In the lab, Rb2CuCl4·2H2O (P42/mnm) shows a refractive index of 1.621 (at 589 nm, along c, grain immersion in white light). r²SCAN shifted to the HSE06 gap predicts that Rb2CuCl4·2H2O in #136 has a static refractive index n(0) of 1.62, an ε∞ of 2.64, a n(589 nm) of 1.65, a long-wavelength birefringence of 0.018, a birefringence (λ = 589 nm) of 0.019 and a Vd of 35.
r²SCAN shifted to the HSE06 gap predicts that CdGeAsP in #24 has a static refractive index n(0) of 3.37, an ε∞ of 11.4, a n(589 nm) of 4.24, a long-wavelength birefringence of 0.044, a birefringence (λ = 589 nm) of 0.200 and a photon energy at which the direct absorption coefficient reaches 1 μm⁻¹ of 1.25 eV.
As measured, MgSiO3 (Pnma) has a refractive index of 1.724 (orthorhombic perovskite, single crystal, at 589 nm, middle principal value). As measured, MgSiO3 (Pbca) has an electronic permittivity of 2.69 (along b, 60 K, polarised infrared reflectance). As measured, MgSiO3 (enstatite, Pbca) has a size of the birefringence of 0.009 (single crystal, at 589 nm, natural mineral, gamma minus alpha). r²SCAN shifted to the HSE06 gap predicts that bridgmanite (MgSiO3) in Pnma has a static refractive index n(0) of 1.74, an ε∞ of 3.03, a n(589 nm) of 1.75, a long-wavelength birefringence of 0.004, a birefringence (λ = 589 nm) of 0.004 and a Vd of 96.
In the lab, BiOF (zavaritskite, P4/nmm) shows a refractive index of 2.213 (at 589 nm). r²SCAN shifted to the HSE06 gap gives BiOF (bismuthyl fluoride) in #57 a static refractive index n(0) of 2.11, an ε∞ of 4.46, a n(589 nm) of 2.17, a long-wavelength birefringence of 0.092, a birefringence (λ = 589 nm) of 0.101 and a Vd of 29.
r²SCAN shifted to the HSE06 gap predicts that HfCrAgSe4 in #74 has a static refractive index n(0) of 3.12, an ε∞ of 9.75, a n(589 nm) of 3.49, a long-wavelength birefringence of 0.085, a birefringence (λ = 589 nm) of 0.218 and a photon energy at which the direct absorption coefficient reaches 1 μm⁻¹ of 1.29 eV.
r²SCAN shifted to the HSE06 gap predicts that Ca2CdNpO6 in R3 has a static refractive index n(0) of 2.00, an ε∞ of 4.00, a n(589 nm) of 2.05, a long-wavelength birefringence of 0.019, a birefringence (λ = 589 nm) of 0.019 and a Vd of 28.
r²SCAN shifted to the HSE06 gap gives SrZn(SeO4)2 in R-3 a static refractive index n(0) of 1.80, an ε∞ of 3.23, a n(589 nm) of 1.82, a long-wavelength birefringence of 0.048, a birefringence (λ = 589 nm) of 0.051 and a Vd of 50.
r²SCAN+rVV10 shifted to the HSE06 gap predicts that VLi3Se2S2 in #35 has a static refractive index n(0) of 2.09, an ε∞ of 4.35, a n(589 nm) of 2.26, a long-wavelength birefringence of 0.092, a birefringence (λ = 589 nm) of 0.152 and a Vd of 6.9.